| Compound | Space group | System | Functional | Remark | Result | measured |
|---|---|---|---|---|---|---|
| Mg3BeC8 | Immm, no. 71 | - | LDA | doubtful: it includes the strain energy of another functional's geometry | energy of mixing from MgC2 and BeC2 in the P42/mnm structure 57.66 meV/atom | - |
| RbPtH2 | Cmcm, no. 63 | - | HSEsol | - | calculated band gap 0.00 eV | - |
| In2Ga2AsP3 | P3m1, no. 156 | - | PBEsol | doubtful: the gap is so narrow that the bands may be crossed or inverted | calculated smallest direct gap 0.080 eV | - |
| Cd2HgSTe2 | Cm | - | r2SCAN | - | formation energy -0.49 eV per atom | - |
| SrCuZnGa2 | I-4m2, no. 119 | - | vdW-DF-cx | - | density of states within about 0.2 eV of the Fermi level 0.447 states/eV per atom | - |
| NbCuZn | P-6m2, no. 187 | keeping the NbIrZn lattice | PBEsol | - | density of states within about 0.2 eV of the Fermi level 0.671 states/eV per atom; mean Fermi velocity 3.209 10⁵ m/s; Drude plasma energy (mean over directions) 4.430 eV; Drude plasma energy (along c) 6.278 eV; resistivity times mean free path, ρλ (mean over directions) 10.64 10⁻¹⁶ Ω m²; resistivity times mean free path, ρλ (in the basal plane) 19.96 10⁻¹⁶ Ω m² | - |
| LaYO4 | P1 | +4.5% biaxial strain in the (010) plane, other dimensions held | PBEsol | without LO-TO splitting | highest zone-center phonon 837 cm⁻¹ | - |
| BeMg3SeTe3 | P3m1, no. 156 | - | AK13 | - | electron effective mass 0.33 electron masses | - |
| Zr2NbAu | P4/mmm, no. 123 | - | PBEsol | - | elastic constant C13 114.4 GPa; elastic constant C33 173.3 GPa; elastic constant C44 62.59 GPa; Drude plasma energy (mean over directions) 5.104 eV; Drude plasma energy (in the basal plane) 5.301 eV; Drude plasma energy (along c) 4.687 eV | - |
| Hf2NbC3 | P-3m1, no. 164 | uniaxial [0001] strain of +1.6% | MACE-MPA-0 (machine-learned potential) | - | lowest optical phonon at the zone centre (negative if imaginary) 112.9 cm⁻¹ | - |
| PbSnO3 | R-3, no. 148 | - | evGW0@PBEsol | - | calculated band gap 4.54 eV | PbSnO3 (Fd-3m): band gap 2.8 eV (powder, UV-vis diffuse reflectance) |
| Ta5Rh | Cmmm | - | LDA | - | density of states within about 0.2 eV of the Fermi level 0.761 states/eV per atom | - |
| Hf2RuAu | Fm-3m, no. 225 | - | LDA | - | lowest optical phonon at the zone centre (negative if imaginary) 73.57 cm⁻¹ | - |
| TaMo3 | Immm, no. 71 | - | PBEsol | - | density of states within about 0.4 eV of the Fermi level 0.500 states/eV per atom | - |
| WAuNi2 | I-4m2, no. 119 | - | MACE-MPA-0 (machine-learned potential) | - | lowest optical phonon at the zone centre (negative if imaginary) 121.1 cm⁻¹ | - |
| AgInTe2 | R3m, no. 160 | - | PBEsol | - | lowest optical phonon at the zone centre (negative if imaginary) 25.44 cm⁻¹ | - |